First-principles data

hcp Tb in P63/mmc was studied in r²SCAN0 (remark: 4f moments left out), where its magnetic moment equals 0.8 Bohr magnetons per atom. In experiments on Tb (P63/mmc), the saturation moment per atom is 9.25 μB.

Within optB88-vdW, potassium metasilicate in P2_1/c is found to have a formation energy of -2.5 eV per atom. Experiment gives K2SiO3 (phase not stated) a formation enthalpy of -365.9 kcal/mol, or -2.644 eV/atom (298 K).

HfB2O5 in P21/c was studied in r²SCANh, where its theoretical energy band gap equals 6.0 eV.

Al20 La1 V2 in Fd-3m was studied in DFT-PBE, where its unit-cell edge length a equals 14.596 angstrom. When it is measured, a = 14.622 Å (diffraction).

Within PET-MAD, Reuss's bound at 300 K, on a structure that the potential relaxed and DFT didn't, fcc elemental silver is found to have a K_0 of 78 GPa. In experiments on it, the bulk modulus is 105 GPa (adiabatic).

B3 Cr5 in I4/mcm was studied in DFT-r2SCAN, where its c equals 9.868 angstrom. Measurements on it find c = 10.115 Å (tetragonal).

chalcopyrite cadmium germanium arsenide was studied in MS2, where its formation energy equals -0.1 eV per atom. Experiment gives it a formation enthalpy of -0.168 eV/atom.

diiron arsenide in P4/nmm was studied in optB88-vdW, where its longitudinal wave velocity v_l equals 4.85 km s⁻¹, its shear wave velocity equals 2.11 km s⁻¹ and its Θ_D equals 300 K. Experiment gives Fe2As (P4/nmm) a Debye temperature of 296 K (polycrystal, calorimetric, low-temperature specific heat).

C15 ScIr2 in Fd-3m was studied in rev-vdW-DF2, where its formation energy equals -0.7 eV per atom. Measurements on it find a formation enthalpy of -199 kJ/mol (by direct synthesis calorimetry).

Within HISS, yttrium lithium fluoride in I4_1/a (using the r²SCAN-relaxed structure) is found to have a theoretical energy band gap of 11.5 eV. In the lab, it shows a band gap of 10.3 eV (scheelite, single crystal).

As2 Cd4 I3 in Pa-3 was studied in HSE06, corrected for spin-orbit coupling, where its theoretical direct band gap equals 2.02 eV.

Within revPBE, rhombohedral cuprous ferrite (remark: the highest of several in any direction) is found to have a LO phonon frequency at Γ of 587 cm^-1.

NaInTe2 in I4/mcm (on the r2SCAN+rVV10 structure) was studied in G0W0 from r²SCAN, plus r²SCAN's shift by spin-orbit coupling, where its theoretical energy band gap equals 1.6 eV.

Within HSEsol, chalcopyrite ZnGeP2 in I-42d is found to have a formation energy of -0.3 eV per atom. When it is measured, the formation enthalpy is -96.7 kJ/mol, or -0.251 eV/atom.

γ-copper iodide in F-43m was studied in r²SCAN0, where its ε_s equals 6. When CuI (F-43m) is measured, the static permittivity is 6.5 (experimental value quoted from Hanson et al.).

Within optB88-vdW, Reuss's bound, as under hydrostatic pressure, 2H-molybdenum diselenide in P6_3/mmc is found to have a K_0 of 37 GPa. Measurements on MoSe2 (P63/mmc) find a bulk modulus of 45.7 GPa.

Within DFT-PBE, cubic praseodymium dihydride is found to have a unit-cell edge length a of 5.562 angstrom. As measured, PrH2 (Fm-3m) has a = 5.517 Å (fcc).

Li2ZrF6 in P-31m was studied in PBE0 (remark: the highest of several in any direction), where its LO phonon frequency at Γ equals 628 cm^-1.

NaCl-type sodium bromide (geometry from r2SCAN plus rVV10 nonlocal correlation) was studied in G0W0 from PBE, where its theoretical direct band gap equals 6.91 eV. When it is measured, the band gap is 7.5 eV (NaCl structure).

Within r²SCAN0, wurtzite gallium(III) nitride in P6_3mc is found to have a shear modulus (isotropic average) of 123 GPa, an isotropic Young's modulus of 309 GPa, a Poisson coefficient ν in the isotropic approximation of 0.259, an elastic stiffness c11 of 392 GPa, an elastic stiffness c12 of 145 GPa and an elastic stiffness c13 of 106 GPa. Experimentally, GaN (P63mc) has a shear modulus of 120 GPa (isotropic average), a Young's modulus of 294 GPa, a Poisson's ratio of 0.183 (298 K), a C11 of 373 GPa (wurtzite, single crystal, GaN substrate), a C12 of 145 GPa (single crystal, 300 K) and a C13 of 106 GPa (single crystal, 300 K).

BiTeI in P3m1 was studied in DFT-PBE, where its theoretical energy band gap equals 1.3 eV. In the lab, it shows an optical gap of 0.45 eV (295 K, indirect edge, includes energy of participating phonon, absorption edge).

Within revTPSS, C15 YIr2 is found to have a unit-cell edge length a of 7.502 angstrom. Measurements on it find a = 7.526 Å (MgCu2 type (C15)).

cubic boron phosphide was studied in r²SCAN0, where its Θ_D equals 1124 K. Experiment gives it a Debye temperature of 985 K.

Bi2 Ca1 Mg2 in P-3m1 was studied in MS2, where its unit-cell edge length a equals 4.750 angstrom and its c equals 7.630 angstrom. In experiments on it, a = 4.733, c = 7.678 Å (CaAl2Si2 type, trigonal, 300 K, neutron powder diffraction).